First-principles data

Within r2SCAN meta-GGA, As4PtTe8Ti8 (R-3m, No. 166) is found to have a volume of 22 Å³/atom.
As4Ga5Sb (I-4, No. 82) was studied in r2SCAN meta-GGA, where its volume equals 24 Å³/atom.
Within HSEsol, SrCuZnGaS4 (P31) is found to have a volume of 21 Å³/atom.
Sr2Fe4GeAs3 (Pmn21) was studied in r2SCAN meta-GGA, where its volume equals 20 Å³/atom.
N8O2Ti9 (R-3m, No. 166) was studied in r2SCAN meta-GGA, where its volume equals 10 Å³/atom.
Within r2SCAN meta-GGA, Zr4AgSe2 (I4/mmm) is found to have a volume of 22 Å³/atom.
inverse spinel Al2MgO4 (P4_122, No. 91) was studied in r2SCAN meta-GGA, where its volume equals 9 Å³/atom. In experiments on Al2MgO4 (Fd-3m), the volume is 9.45 Å³/atom (diffraction).
Ca24O32PtSn3 (Pm-3m, No. 221) was studied in r2SCANh, where its volume equals 14 Å³/atom.
Within r2SCAN+rVV10, Si4O5(PO4)2 (P1) is found to have a volume of 14 Å³/atom.
GeS8Sc2Zr2 (C2/m, No. 12) was studied in r2SCAN meta-GGA, where its volume equals 23 Å³/atom.
Within r2SCAN meta-GGA, Mg3Pt (P6_3/mmc, No. 194) is found to have a volume of 19 Å³/atom. Experiment gives Mg3Pt (P63/mmc) a volume of 18.87 Å³/atom (diffraction).
Cu3KNi3O28P8Sc (P1, No. 1) was studied in r2SCAN+U, where its volume equals 11 Å³/atom.
Within r2SCAN+U, Co2O6Te (P-31m, No. 162) is found to have a volume of 9 Å³/atom.
IrLa2 (R-3m, No. 166) was studied in r2SCAN meta-GGA, where its volume equals 33 Å³/atom.
Within r2SCAN meta-GGA, B8CoFe3 (Pm, No. 6) is found to have a volume of 7 Å³/atom.
Within r2SCAN meta-GGA, CuLu3S7Si (P6_3, No. 173) is found to have a volume of 19 Å³/atom.
LiAgF4 (C2/c) was studied in r2SCAN+rVV10, where its volume equals 12 Å³/atom.
Within r2SCAN+rVV10, Se3TeW2 (P6_3/mmc, No. 194) is found to have a volume of 22 Å³/atom.
Within r2SCANh, Ca7O32RbReW7 (P2, No. 3) is found to have a volume of 13 Å³/atom.
B2CaMnO6 (R-3, No. 148) was studied in r2SCAN meta-GGA, where its volume equals 10 Å³/atom.
Cd3GeTe4 (P-43m) was studied in r2SCAN meta-GGA, where its volume equals 36 Å³/atom.
Within r2SCAN meta-GGA, Mo5Al22 (Fdd2) is found to have a volume of 15 Å³/atom.
Al7BGeO28V7 (P1, No. 1) was studied in HSE06 hybrid DFT, where its volume equals 11 Å³/atom.
Within r2SCAN+rVV10, Pt5Ge (P-3m1) is found to have a volume of 15 Å³/atom.
CsNb3O6 (R-3c, No. 167) was studied in r2SCAN+rVV10, where its volume equals 17 Å³/atom.
Mg2AsN3 (Cmc21) was studied in r2SCAN meta-GGA, where its volume equals 12 Å³/atom.
Ta3Si2 (I-42m) was studied in r2SCAN meta-GGA, where its volume equals 16 Å³/atom.
Within r2SCAN meta-GGA, K2Zr3N4Te (P4/nmm) is found to have a volume of 20 Å³/atom.
Al2CoV9 (P-3c1, No. 165) was studied in r2SCAN meta-GGA, where its volume equals 13 Å³/atom.
Within r2SCAN meta-GGA, RbTaSb2 (C2/c) is found to have a volume of 36 Å³/atom.
Within r2SCAN meta-GGA, Ga2N2Zr3 (P-3m1, No. 164) is found to have a volume of 16 Å³/atom.
CuScTi11O24 (P-1) was studied in r2SCAN+U, where its volume equals 11 Å³/atom.